First-principles data

Ba2BiSbO6 (R-3) by PBEsol => direction-averaged optical dielectric constant 5.517, orientationally averaged refractive index in the long-wavelength limit 2.349, birefringence n∥ − n⊥ relative to the optic axis -0.053
B2AsP (P-4m2), (3,3) superlattice by r2SCAN (remark: doubtful) => direction-averaged optical dielectric constant 9.028, orientationally averaged refractive index in the long-wavelength limit 3.005
BeCu2SnTe4 (I-4), -0.8% uniaxial strain along [100] by HISS => calculated electronic band gap 1.24 eV
LiAlSe2 (I4/mcm) by PET-OMAD-S (machine-learned potential) => heat of formation -0.95 eV per atom
RuPtCuAl3 (I4/mmm) by PBEsol (remark: doubtful: the cell and its end members may not have kept one structure) => energy of mixing ΔE_mix (reference states: Ru2CuAl3 and Pt2CuAl3, both in space group P4/mmm) -39.42 meV per atom
NaCa2AgBr6 (R3) by PBEsol => heat of formation -1.71 eV per atom
VPd3 (Fmmm) by HSE06 => DOS near EF (about ±0.4 eV) 0.408 states/eV per atom, spin polarization near the Fermi level 4.82 %, maximum local spin moment 2.317 μB
wurtzite InAs (P63mc) by LDA (remark: without LO-TO splitting) => highest optical phonon frequency at Γ 218 cm⁻¹; vs experimental value: InAs (P63mc): highest zone-centre phonon = 217.2 cm⁻¹ (nanostructure, 78 K, Raman scattering)
ScIn2Ga2N5 (R3m) by HSE06 (remark: without LO-TO splitting) => highest optical phonon frequency at Γ 715 cm⁻¹
C2Cl4S2 (P21/c), 6 GPa by GLLB-SC => calculated minimum direct band gap 4.409 eV
SrRuP (P4/nmm) by r2SCAN => heat of formation -0.96 eV per atom
Sc3SiC (Pm-3m) by LDA => volume per atom 16.4 Å³/atom
Cu3Au-type TiIr3 by optB88-vdW (remark: without LO-TO splitting) => highest optical phonon frequency at Γ 196 cm⁻¹
TaGeAs (P3212) by LDA => DOS near EF (about ±0.4 eV) 0.429 states/eV per atom, energy of mixing ΔE_mix (reference states: TaGe2 and TaAs2, both in space group P6222) 5.326 meV per atom
Ta2WNbC2 (Pm) by PET-OMat-S (machine-learned potential) => heat of formation -0.48 eV per atom
SnGePb4 (P3m1) by HSE06 => heat of formation 0.23 eV per atom
Re2MoS4SeTe (Cm) by r2SCAN+D3(BJ) => volume per atom 19.5 Å³/atom
ScAlSi (Cmcm) by HSE06 => θD from elastic constants 615.4 K
marcasite-type RuSb2 by PBEsol+DMFT => maximum dynamically screened moment of a d shell in the paramagnetic state 0.040 μB, max. instantaneous d moment 1.408 μB
Zr2CuPdAl2 (C2/m) by r2SCAN => volume per atom 16.7 Å³/atom
Ca2AuSb (Fm-3m) by LDA => heat of formation -0.96 eV per atom
GaAlAsSb (Pmm2) by r2SCAN => mean κ_lat (T = 300 K) 36.77 W/(m K), directionally averaged lattice thermal conductivity at 300 K without isotope scattering 37.45 W/(m K)
CaMnF6 (R-3), -1.5% uniaxial strain along [0001] by r2SCAN => net magnetic moment μ 0.38 μB/atom
TaSe2 (R-3m), +2% biaxial strain parallel to (0001) by optB88-vdW => lowest zone-centre optic mode frequency (negative when imaginary) 135.2 cm⁻¹
Al6P3As2Sb (P-4m2) by HISS => calculated electronic band gap 1.48 eV
NaCaLaBr6 (P3), -2.25% (11-20) biaxial strain, out-of-plane dimension fixed by HSE06+BSE (remark: doubtful) => exciton binding energy (lowest direct state) 0.855 eV, optical gap (lowest bright exciton) 4.144 eV, refractive index at 589 nm including excitonic effects 2.179
Cd2Nb2S7 (C2/m) by PBEsol => volume per atom 25.8 Å³/atom
CaF2 (Fm-3m), uniaxially strained by -1.5% along [111] by PBEsol => volume per atom 13.2 Å³/atom; vs experimental value: unstrained CaF2 (Fm-3m): volume = 13.50 Å³/atom (100 K, diffraction)
Cu2CdVS2Se2 (Fmm2), at the lattice parameters of Cu2CdSnS2Se2 by PBEsol+DMFT => maximum dynamically screened moment of a d shell in the paramagnetic state 1.319 μB, max. instantaneous d moment 2.121 μB, effective mass enhancement 2.283
Y2RhSi (Amm2) by r2SCAN => heat of formation -0.91 eV per atom
cubic V3Si, uniaxially strained by -2% along [110] by HSE06 => lowest zone-centre optic mode frequency (negative when imaginary) -88.96 cm⁻¹
Rb2ZrCl2Br4 (C2/m), +2% uniaxial strain along [010], other dimensions held by PBEsol => direction-averaged optical dielectric constant 3.424, orientationally averaged refractive index in the long-wavelength limit 1.851